{"compound": "Ge2SSe", "space_group": "P21/m", "system": "sheet, 2 layers", "method": "HSE06@PBE", "theoretical E_gap [eV]": 1.76, "lab value": "bulk Ge2SSe (alloy, Pnma): band gap = 1.28 eV (optical absorption)"}
{"compound": "monoclinic PtSeTe", "space_group": "#8", "system": "substitutional Bi on the Te site (site 1 of 3), 1 in 9", "method": "DFT-PBEsol", "N(E) within ~0.4 eV of E_F [states/eV per atom]": 0.353}
{"compound": "monoclinic ZrSiN2O", "space_group": "#9", "method": "DFT (LDA)", "electron band mass [m_e]": 2.29}
{"compound": "trigonal ordered GaTe0.75Se0.25", "space_group": "#156", "system": "substitutional P on the Te site (site 2 of 3), 1 in 12", "method": "r²SCAN+D3(BJ)", "remark": "doubtful", "energy of substitution [eV]": 0.82}
{"compound": "(11-20)-oriented hcp Pt surface", "system": "5.5 Å film", "method": "DFT-PBE", "work function Φ [eV]": 5.60, "lab value": "Pt (fcc, Fm-3m): work function = 5.65 eV (polycrystal)"}
{"compound": "PbF2", "space_group": "P41212", "system": "(001) surface, 10.0 Å film", "method": "optB86b-vdW", "EA [eV]": 2.52}
{"compound": "monoclinic InGaAlN3", "space_group": "#8", "system": "neutral In antisite on the Ga site (site 1 of 2), 36-atom cell, from the pure elements", "method": "PET-OMat-S (machine-learned potential)", "E_f [eV]": 1.16}
{"compound": "hexagonal TiSSe", "space_group": "#186", "system": "atomically thin sheet, 5 layers", "method": "vdW-DF2", "remark": "doubtful: the k-mesh, or the interpolation on it, may be too coarse", "N(E) within ~0.2 eV of E_F [states/eV per atom]": 0.240}
{"compound": "(100)-oriented orthorhombic LaScO3 surface", "space_group": "#62", "system": "11.5 Å film", "method": "DFT-PBEsol", "surface formation energy [J m⁻²]": 1.15}
{"compound": "MoSeTe", "system": "neutral Te vacancy in a sheet, 36-atom cell, from the pure elements", "method": "DFT (LDA)", "remark": "doubtful: it includes the strain energy of another functional's geometry", "E_f [eV]": 1.96}
{"compound": "triclinic Na4TiO4", "space_group": "#2", "method": "hybrid DFT (HSE06)", "theoretical E_gap [eV]": 4.93}
{"compound": "(110)-oriented TiN surface", "system": "9.0 Å film", "method": "DFT (LDA)", "surface formation energy [J m⁻²]": 3.27}
{"compound": "(11-20)-oriented trigonal Cu2GaAlO4 surface", "space_group": "#164", "system": "7.4 Å film", "method": "MACE-MPA-0 (machine-learned potential)", "surface formation energy [J m⁻²]": 1.06}
{"compound": "BaFe2PAs", "space_group": "I4mm", "system": "(100) surface, 7.7 Å film", "method": "WC", "remark": "doubtful: it includes the strain energy of another functional's geometry", "surface formation energy [J m⁻²]": 1.68}
{"compound": "(10-10)-oriented trigonal WMo2 surface", "space_group": "#164", "system": "15.4 Å film", "method": "DFT (r2SCAN)", "N(E) within ~0.2 eV of E_F [states/eV per atom]": 0.577}
{"compound": "(110)-oriented tetragonal MgZrRuIn surface", "space_group": "#99", "system": "4.6 Å film", "method": "DFT-PBEsol", "work function Φ [eV]": 4.15}
{"compound": "orthorhombic Fe3CoPdNi", "space_group": "#38", "method": "EAM (force field)", "mean atomic volume [Å³/atom]": 12.1}
{"compound": "tetragonal SrAl2Ga2", "space_group": "#139", "method": "PBEsol+D3(BJ)", "N(E) within ~0.4 eV of E_F [states/eV per atom]": 0.320}
{"compound": "(11-20)-oriented trigonal TaNbN surface", "space_group": "#156", "system": "7.7 Å film", "method": "r²SCAN+SOC", "remark": "doubtful: it includes the strain energy of another functional's geometry", "surface formation energy [J m⁻²]": 2.81}
{"compound": "monoclinic LiScBiNbO6", "space_group": "#6", "method": "DFT-PBE", "remark": "doubtful", "hole conductivity effective mass (directional harmonic mean) [m_e]": 1.668}
{"compound": "(100)-oriented orthorhombic VCoAg surface", "space_group": "#44", "system": "7.5 Å film", "method": "DFT-PBE", "remark": "doubtful", "work function Φ [eV]": 4.13}
{"compound": "monoclinic Ba2SrCdFe2O6", "space_group": "#12", "method": "SevenNet-l3i5 (machine-learned potential)", "G_VRH [GPa]": 44.95, "VRH Young's modulus [GPa]": 113.0, "highest Gamma-point phonon wavenumber of the calculated cell [cm^-1]": 463.2, "alloy formation enthalpy from the C2/m parent compounds Sr3CdFe2O6 and Ba3CdFe2O6 [meV per atom]": 5.905, "VRH Poisson's ratio": 0.258, "aggregate compressional wave velocity V_P [km s⁻¹]": 4.860}
{"compound": "HfTiSe4", "space_group": "Pc", "system": "(010) surface, 12.9 Å film", "method": "DFT-PBEsol", "surface formation energy [J m⁻²]": 0.96}
{"compound": "(010)-oriented monoclinic Ga2S3 surface", "system": "13.1 Å film", "method": "DFT-PBEsol", "remark": "doubtful: it includes the strain energy of another functional's geometry", "surface formation energy [J m⁻²]": 0.50}
{"compound": "(110)-oriented tetragonal ZrTaC2 surface", "space_group": "#123", "system": "6.9 Å film", "method": "DFT-PBEsol", "remark": "doubtful: it includes the strain energy of another functional's geometry", "surface formation energy [J m⁻²]": 1.77}
{"compound": "(110)-oriented orthorhombic ordered Hf0.5Ti0.5O2 surface", "space_group": "#26", "system": "7.1 Å film", "method": "DFT-PBEsol", "surface formation energy [J m⁻²]": 0.48}
{"compound": "(100)-oriented monoclinic CoMoGe2 surface", "space_group": "#4", "system": "4.8 Å film", "method": "DFT-PBEsol", "work function Φ [eV]": 4.78}
{"compound": "cubic ThSc3As4", "space_group": "#221", "system": "substitutional Ta on the Th site, 1 in 4", "method": "TPSS", "remark": "doubtful: it includes the strain energy of another functional's geometry", "energy of substitution [eV]": 1.61}
{"compound": "tetragonal Na3VO4", "space_group": "#121", "system": "substitutional Sn on the vanadium site, 1 in 4", "method": "DFT (r2SCAN)", "a [Å]": 4.992, "cell parameter along the c axis [Å]": 9.737, "⟨d⟩ from the doped site to its 4 NNs [Å]": 1.954, "relative variation of the volume per atom [%]": 3.042}
{"compound": "MgSiO3", "space_group": "C2/m", "method": "DFT-PBEsol", "mean atomic volume [Å³/atom]": 10.0, "lab value": "MgSiO3 (Pbca): volume = 10.39 Å³/atom (diffraction)"}
{"compound": "orthorhombic SrBr2", "space_group": "#62", "system": "neutral Br antisite on the Sr site, 24-atom cell, Br-rich", "method": "RPBE", "remark": "doubtful: it includes the strain energy of another functional's geometry", "E_f [eV]": 0.40}
{"compound": "(10-10)-oriented WZ AlAs surface", "system": "3.5 Å film", "method": "hybrid DFT (HSE06)", "ionization potential [eV]": 6.16, "lab value": "AlAs (F-43m): ionisation energy = 6 eV"}